Q: What does r2SCAN meta-GGA give for Mg₄Ni₃Pt₉ (Pm3̄m)?
A: The formation enthalpy is -0.48 eV atom⁻¹.

Q: What does r2SCAN meta-GGA give for UNTe (P4/nmm)?
A: The largest local moment is 1.40 μB and the Js is 0.33 T.

Task: estimate the r²SCAN+U result for the delafossite CuCoO₂ (011̄2) surface (spin polarisation off).
Answer: ionization energy 5.33 eV

Task: estimate the vdW-DF-cx result for hexagonal GST147.
Answer: net magnetic moment μ 0.00 μ_B/atom

Task: estimate the r²SCAN+rVV10 result for the SnTe₅ (111) surface (P2/m).
Answer: surface energy σ 0.36 J/m2

Task: estimate the r2SCAN meta-GGA result for Pt₈Pb (P3̄1m).
Answer: formation enthalpy 0.00 eV atom⁻¹

Q: What does r2SCAN meta-GGA give for Ni₂Pd₃ (C2/c)?
A: The computed energy band gap is 0.00 eV.

Q: What does HSEsol give for Ag4Zn7Al4SnTe16 (P1) (no spin)?
A: The formation enthalpy is -0.46 eV atom⁻¹.

Task: estimate the r2SCAN meta-GGA result for wurtzite beryllium monosulfide (P6₃mc).
Answer: crystal density 2.36 g/cm^3, decomposition energy ΔEd (compound minus competing phases) 8 meV/atom and cohesive energy 4.59 eV atom⁻¹
In experiments on BeS (ZnS type, F-43m), the density is 2.36 g/cm³. In experiments on BeS (zincblende, F-43m), the cohesive energy is 200.8 kcal/mol.

Task: estimate the r²SCAN+U result for potassium monoferrite (C2/c).
Answer: largest local moment 3.67 μB, Js 0.00 T and energy of the lowest non-ferromagnetic order relative to the ferromagnetic state -109 meV per magnetic atom
In the lab, KFeO2 (Pbca) shows an ordered moment of 3.91 μB (for Fe).

Task: estimate the r²SCAN+rVV10 result for Rb2VSe3 (Cmcm) (remark: the magnetic order is undecided).
Answer: largest local moment 1.11 μB, Js 0.06 T and energy of the lowest non-ferromagnetic order relative to the ferromagnetic state 0.0 meV per magnetic atom

Task: estimate the r2SCAN meta-GGA result for Rb₈Mo₃O₁₂(AsO₄) (P1̄).
Answer: V/N 20.1 A^3/atom

Q: What does r²SCAN+U give for Bi₂Mg₆O₉ (Aem2)?
A: The formation enthalpy is -2.50 eV atom⁻¹.

Task: estimate the r2SCAN meta-GGA result for the TiTa₄N₅ (101̄0) surface (P6₃/mmc).
Answer: surface energy σ 2.73 J/m2

Task: estimate the r2SCAN meta-GGA result for Ga₁₀As₁₃I₃ (Pm3̄).
Answer: crystal density 5.53 g/cm^3, decomposition energy ΔEd (compound minus competing phases) 175 meV/atom, cohesive energy 2.90 eV atom⁻¹ and DOS at EF 0.07 per eV per atom

Task: estimate the r2SCAN meta-GGA result for Vac_O⁰ in layered perovskite lanthanum dititanate (P2₁) (under oxygen-rich conditions).
Answer: energy of formation 5.87 eV

Task: estimate the r²SCAN+U result for CuMn3O7 (P-1).
Answer: computed direct band gap 0.63 eV

Q: What does the study of a defect (r²SCAN, against HSE06's band edges, with one trapped carrier's self-interaction removed) give for interstitial K in ScAlO3 perovskite (Pnma)?
A: The defect formation enthalpy at mid-gap EF under the growth conditions most favourable to the defect is 9.60 eV.

Task: estimate the r2SCAN meta-GGA result for Cs₈Sn₇TeI₈O₄₈ (P3).
Answer: bulk elastic modulus 49 GPa

Task: estimate the HSE06 hybrid DFT result for CaV₄O₉ (P4/n).
Answer: computed energy band gap 4.03 eV

Q: What does HSE06, as a correction to r²SCAN+rVV10 give for the stannic selenate (101̄0) surface (P3̄)?
A: The IP (HSE06) is 10.25 eV and the EA (HSE06) is 6.24 eV.

Q: What does r²SCAN+rVV10 give for CsSc₁₈As₁₂Te₉ (P6̄2m)?
A: The net magnetic moment μ is 0.00 μ_B/atom.

Q: What does r²SCAN+rVV10 give for Mg₄CdIn₂Ga₄O₈(PO₄)₄ (C2/m)?
A: The formation enthalpy is -2.42 eV atom⁻¹.

Task: estimate the r²SCAN+rVV10 result for the KBaHgSeSF (001) surface (Pmmn).
Answer: surface energy σ 0.23 J/m2

Q: What does r2SCAN meta-GGA give for Ag₂Hg₂SiS₅ (P4̄)?
A: The formation enthalpy is -0.36 eV atom⁻¹.

Q: What does r2SCAN meta-GGA give for the Os₂Te₃Se (100) surface (P2₁)?
A: The surface energy σ is 1.07 J/m2.

Task: estimate the r2SCAN meta-GGA result for the Ca₃Sc₄O₉ (011̄5) surface (R3).
Answer: surface energy σ 1.37 J/m2

Task: estimate the HSEsol result for HgZn₁₅Ge₁₅Sb₃₂Po (P4̄).
Answer: formation enthalpy -0.02 eV atom⁻¹

Q: What does r2SCAN meta-GGA give for Cu₃₁O₁₆ (R3̄m)?
A: The formation enthalpy is -0.48 eV atom⁻¹.

Task: estimate the r2SCAN meta-GGA result for the CuAl2-type Ta₂Ni (110) surface (I4/mcm) (remark: on the first side of (110), with the saddle 0.13 eV below the gas).
Answer: r2SCAN activation energy for H₂ dissociation from the gas phase 0 eV

Q: What does r2SCAN meta-GGA give for Ba₂LuZrHO₅ (Pmma)?
A: The V/N is 15.2 A^3/atom.

Task: estimate the r²SCAN+rVV10 result for Ra₂Ba₂O(O₂)₃ (C2/m).
Answer: bulk elastic modulus 75 GPa